Calculated properties

Formula	Symmetry	Case	Functional	Remark	Result	measured
CoPd3Ni2	C2/m	-	LDA (VWN)	-	density of states within about 0.2 eV of the Fermi level 1.290 states/eV per atom; spin polarisation near the Fermi level -72.10 %; largest spin moment on one atom 1.929 μB	-
tantalum tungsten chromium nitride (Ta2WCrN2)	P4mm	-	r²SCAN	-	formation energy -0.83 eV/atom	-
ordered Si0.5Ge0.5	P-3m1	-	rev-vdW-DF2	-	calculated smallest direct gap 0.311 eV	-
CrWN2	P-6m2	-1% biaxial strain in the (0001) plane	DFT-LDA	-	magnetic moment 0.00 μB/atom	-
chalcopyrite AgAlS2	I-42d	-	GGA-PBE	-	calculated smallest direct gap 1.973 eV	band gap 3.13 eV (single crystal, room-temperature gap)
ordered MoTe1.5S0.5	-	ultrathin sheet, biaxially strained in plane by +4.8%	r²SCAN	-	mean distance to the nearest neighbour 2.602 Å; height between the outermost atoms 3.622 Å; shortest distance from S to its first shell of neighbours 2.435 Å; longest distance from S to its first shell of neighbours 2.480 Å	-
β-Sn	I4_1/amd	-	PET-OMat-S (machine-learned potential)	without LO-TO splitting	highest zone-center phonon 113 cm-1	highest zone-centre phonon 125.1 cm⁻¹ (beta-Sn, body-centred tetragonal, 300 K, Raman scattering)
ordered WGe0.5Si1.5	Amm2	(100)-plane biaxial strain: +3%	GGA-PBE	-	density of states within about 0.2 eV of the Fermi level 0.179 states/eV per atom; energy relative to the unstrained cell 37.55 meV/atom; mean in-plane stress, positive in tension 13.04 GPa	-
lead selenide (PbSe)	-	ultrathin sheet	GGA-PBEsol	-	calculated band gap 1.10 eV	-
InGa3N3Sb	Pmm2	-	PBE+D3(BJ)	-	density of states within about 0.2 eV of the Fermi level 0.136 states/eV per atom	-
InGaPSb	R3m	-	PBE+SOC	-	density of states within about 0.2 eV of the Fermi level 0.132 states/eV per atom	-
intermetallic PrMnCo	Ima2	-	MACE-MPA-0 (machine-learned potential)	doubtful: it relaxed to a cell whose proportions differ from the given one's by over 8%; without LO-TO splitting	highest zone-center phonon 215 cm-1	-
LaNiGa2	Cmmm	at 6 GPa	r²SCAN	-	lattice constant a 4.148 Å; lattice constant b 17.30 Å; lattice constant c 4.143 Å; density 7.529 g/cm³; mean distance to the nearest neighbour 2.585 Å; shortest distance from La to its first shell of neighbours 3.162 Å	-
wurtzite AlSb	-	(0001)-plane biaxial strain: -4.5%	GGA-PBEsol	-	hole mass (harmonic mean over directions) 0.222 m_e; energy relative to the unstrained cell 47.50 meV/atom; mean in-plane stress, positive in tension -6.049 GPa	unstrained AlSb (zincblende, F-43m): hole mass 0.4 m_e (300 K)
hafnium vanadium boride (Hf3VB4)	Pm	-	PET-OMat-S (machine-learned potential)	-	formation energy -0.70 eV/atom	-
Hf2Zr2C3N	R-3m	(0001)-plane biaxial strain: -0.5%	r²SCAN	-	lattice constant a 3.270 Å; lattice constant c 32.28 Å; density 9.820 g/cm³; mean distance to the nearest neighbour 2.283 Å; shortest distance from N to its first shell of neighbours 2.332 Å; longest distance from N to its first shell of neighbours 2.332 Å	-
ordered Hf0.8Zr0.2Se2	P-3m1	-	optB88-vdW	doubtful: the gap is so narrow that the bands may be inverted	electron effective mass 0.45 m_e	-
Ge2Si2C	R3m	(0001)-plane biaxial strain: -3%	GGA-PBEsol	doubtful	energy relative to the unstrained cell 16.72 meV/atom	-
ordered Hf0.5Zr0.5C	R-3m	-	GGA-PBE	-	resistivity times mean free path, ρλ (along c) 29.07 10⁻¹⁶ Ω m²	-
zinc hafnium tin oxide (Zn2HfSnO6)	R3	-	GGA-PBE	-	electron effective mass 0.28 m_e	-
indium manganese hydride (InMnH3)	R3m	-	GGA-PBEsol	without LO-TO splitting	highest zone-center phonon 1277 cm-1	-
Pt3SSe5	-	ultrathin sheet, fixed Sn3SSe5 cell	HSE	doubtful	electron affinity 4.57 eV	-
BiRuAl2O6	R3	-	LAK	doubtful: it includes the strain energy of another functional's geometry	formation energy -2.13 eV/atom	-
4H-ZnS	-	P63mc configuration 1 prior to optimization	GGA-PBE	-	lattice constant a 3.848 Å; lattice constant c 12.60 Å; density 4.006 g/cm³; mean distance to the nearest neighbour 2.358 Å; shortest distance from Zn to another atom 2.357 Å	a = 3.81, c = 12.46 Å (4H); ZnS (phase not stated): density 4.08 g/cm³ (CVD material)